{"formula": "B20 CoSi", "sg": "P2_13", "xc": "r2SCAN meta-GGA", "bulk modulus [GPa]": 247, "measured": "bulk modulus = 207 GPa"}
{"formula": "Al7BiGd8O24", "sg": "P-1", "xc": "r2SCAN meta-GGA", "bulk modulus [GPa]": 191}
{"formula": "SnTe5", "sg": "C2", "xc": "r2SCAN meta-GGA", "bulk modulus [GPa]": 31}
{"formula": "Zn11Mg2", "sg": "Pm-3", "xc": "r²SCAN+rVV10", "bulk modulus [GPa]": 87}
{"formula": "PtU", "sg": "Cmcm", "xc": "r2SCAN meta-GGA", "bulk modulus [GPa]": 116}
{"formula": "CrCu15Lu16O48", "sg": "P1", "xc": "r²SCAN+U", "bulk modulus [GPa]": 155}
{"formula": "Zn2SiS4", "sg": "I-42m", "xc": "r²SCAN+rVV10", "bulk modulus [GPa]": 54}
{"formula": "Ga15MnCu16Se24S8", "sg": "P1", "xc": "r2SCAN meta-GGA", "bulk modulus [GPa]": 72}
{"formula": "Ti2MnMgO6", "sg": "R3", "xc": "r²SCAN+U", "bulk modulus [GPa]": 177}
{"formula": "WZnO4", "sg": "P2/c", "xc": "r2SCAN meta-GGA", "bulk modulus [GPa]": 161, "measured": "bulk modulus = 145 GPa (wolframite, powder, high-pressure x-ray diffraction)"}
{"formula": "Ba2SeO5", "sg": "I4mm", "xc": "r²SCAN+rVV10", "bulk modulus [GPa]": 62}
{"formula": "Zn4Pt4La3", "sg": "Immm", "xc": "r2SCAN meta-GGA", "bulk modulus [GPa]": 102}
{"formula": "Ir2La4Br", "sg": "R-3m", "xc": "r²SCAN+D4", "bulk modulus [GPa]": 37}
{"formula": "InYS3", "sg": "P2_1/m", "xc": "r2SCAN meta-GGA", "bulk modulus [GPa]": 38}
{"formula": "FeZr6Te2", "sg": "P-62m", "xc": "r2SCAN meta-GGA", "bulk modulus [GPa]": 115}
{"formula": "SnNiZr", "sg": "P6_3mc", "xc": "r2SCAN meta-GGA", "bulk modulus [GPa]": 123}